When Ni_Au in L11-ordered AuCu (1 in 16) is calculated with optPBE-vdW, the average DOS within approximately ±0.4 eV of the Fermi level is 0.334 states/eV per atom.
We ran r2SCAN+SOC on the (10-10) surface of V3Mo3Sb2 [R32] (6.1 Å film) and found that its electron work function is 4.10 eV.
When a neutral Ti-on-Al antisite in Ti7Al6 [R-3m] (52-atom cell, Al-rich) is calculated with hybrid DFT (HSE06) (remark: doubtful: it includes the strain energy of another functional's geometry), the formation energy is 2.23 eV.
When the (11-20) surface of InMnGaF6 [P312] (10.9 Å film) is calculated with r2SCAN+rVV10, the magnetic moment per atom is 0.56 μB per atom.
When Ti_Pt (site 2 of 2) in intermetallic FePt3 [P4/mmm] (1 in 24) is calculated with DFT (r2SCAN) (remark: doubtful: it includes the strain energy of another functional's geometry), the substitutional energy is -1.99 eV.
We ran DFT (r2SCAN) on Sn_Al in intermetallic V2Ir3Al [P4/mmm] (1 in 4) and found that its average DOS within approximately ±0.4 eV of the Fermi level is 0.749 states/eV per atom.
We ran PET-OMat-S (machine-learned potential) on intermetallic Pd5Ag2 [C2/c] and found that its softest optical mode frequency at q = 0 (negative if unstable) is 73.57 cm^-1.
When WMoS3Se [Pmn21] is calculated with rVV10, the calculated electronic band gap is 0.83 eV.
When H_i⁰ in BaSbAs2 [C2/m] (32-atom cell, from the pure elements) is calculated with mBEEF (remark: doubtful: it includes the strain energy of another functional's geometry), the formation energy is 1.04 eV.
We ran DFT (LDA) on Sb substituting for Te in WMo3Se6Te2 [Pmm2] (1 in 4) (remark: doubtful) and found that its net spin magnetisation per cell is 0.002 μB and its largest local magnetic moment (spin contribution) is 0.000 μB.
When Zn_Ga⁰ (site 3 of 3) in barium zinc gallium germanide (Ba2ZnGa4Ge3) [P-4m2] (30-atom cell) is calculated with DFT (r2SCAN), the average DOS within approximately ±0.4 eV of the Fermi level is 0.282 states/eV per atom.
When the (0001) surface of intermetallic Ca4Pt3 [R-3m] (7.9 Å film) is calculated with r2SCAN+SOC, the surface energy γ is 0.57 J m⁻².
When the (110) surface of copper molybdenum oxide (CuMoO4) [Cmcm] (14.4 Å film) is calculated with r2SCAN+rVV10, the calculated electronic band gap is 0.47 eV.
We ran r2SCAN+SOC on intermetallic Sr2AuZn4Al3 [P-4m2] and found that its average DOS within approximately ±0.4 eV of the Fermi level is 0.403 states/eV per atom.
When lutetium copper cobalt phosphide (LuCuCoP2) [F222] is calculated with DFT (r2SCAN), the average DOS within approximately ±0.4 eV of the Fermi level is 0.329 states/eV per atom.
When W substituting for In in L12 Pt3In [Pm-3m] (1 in 8) is calculated with SOGGA11, the average DOS within approximately ±0.4 eV of the Fermi level is 0.571 states/eV per atom.
When vanadium chromium iron silicide (VCrFeSi) [F-43m] is calculated with PBEsol+DMFT, the largest long-lived d-shell local moment in the paramagnetic state is 0.437 μB and the instantaneous d-shell moment (maximum over sites) is 1.909 μB.
When a two-dimensional crystal of ordered WSe0.5Te1.5 [Cm] (1 layer) is calculated with rVV10 (remark: doubtful), the valence band maximum below the vacuum level is 4.75 eV.
When vanadium molybdenum oxide (VMoO5) [P4/n] is calculated with LDA+U, the average DOS within approximately ±0.4 eV of the Fermi level is 0.008 states/eV per atom and the largest local magnetic moment (spin contribution) is 0.945 μB. Experiment gives it an ordered moment of 0.41 μB (for V, 2 K, neutron powder diffraction).
When ordered CaMg1.5Zn0.5 [P63/mmc] is calculated with r2SCAN+D4, the average DOS within approximately ±0.4 eV of the Fermi level is 0.538 states/eV per atom.
When Ag3SbF12 [P-1] is calculated with DFT (r2SCAN), the lattice parameter a is 5.346 Å, the b lattice parameter is 5.706 Å and the unit-cell edge length c is 7.914 Å.
When In_Sb⁰ in In3SbSe2 [I4/mmm] (30-atom cell) is calculated with MS-PBEl, the average DOS within approximately ±0.4 eV of the Fermi level is 0.311 states/eV per atom.
We ran DFT (r2SCAN) on CdZn3STe3 [Pmm2] and found that its lattice parameter a is 4.265 Å, its b lattice parameter is 8.647 Å and its unit-cell edge length c is 5.976 Å.
When Sb substituting for Sn in SnGeSe3 [P-31m] (1 in 6) is calculated with rev-vdW-DF2, the substitutional energy is 0.28 eV.
When Fe_Si in low cristobalite (SiO2) (12.5% Fe) is calculated with hybrid DFT (HSE06) (remark: doubtful), the calculated largest Eg near the Fermi energy is 2.345 eV. In experiments on undoped SiO2 (phase not stated), the band gap is 9.0 eV (indirect).
We ran DFT (LDA) on Sc2AsPO6 [R3m] and found that its C33 is 88.90 GPa, its C44 is 24.90 GPa, its ω_max(Γ) of the simulation cell is 831.6 cm^-1, its Hill-averaged Poisson ratio is 0.361, its polycrystalline longitudinal elastic wave velocity vl is 6.251 km s⁻¹ and its transverse elastic wave velocity in the polycrystal is 2.913 km s⁻¹.
When Pt substituting for Au (next to 2 Au and 10 Cu) in Au3Cu13 [Amm2] (1 in 6) is calculated with DFT (r2SCAN), the average DOS within approximately ±0.4 eV of the Fermi level is 0.285 states/eV per atom.
When MgSc5Ir4 [P4/mmm] is calculated with hybrid DFT (HSE06), the calculated electronic band gap is 0.00 eV.
We ran DFT (r2SCAN) on Pb_V (14-fold site) in tantalum niobium vanadium silicide (Ta3NbV6Si6) [Amm2] (16.7% Pb) and found that its lattice parameter a is 4.942 Å, its b lattice parameter is 12.77 Å, its unit-cell edge length c is 7.477 Å, its average distance from the impurity site to the 14 nearest atoms is 3.018 Å and its relative change in volume per atom is 5.084 %.
We ran r2SCAN+D3(BJ) on a sheet of 1T-HfTe2 [P-3m1] (1 layer) and found that its ΔEf is -0.89 eV/atom.
When Os_Fe in intermetallic BaFeAl3 [Pm-3m] (1 in 7) is calculated with hybrid DFT (HSE06), the average DOS within approximately ±0.4 eV of the Fermi level is 0.289 states/eV per atom.
We ran DFT (LDA) on the (001) surface of Sc2NiAl4Ge2 [I4/mmm] (9.3 Å film) (remark: doubtful: it includes the strain energy of another functional's geometry) and found that its surface energy γ is 1.28 J m⁻².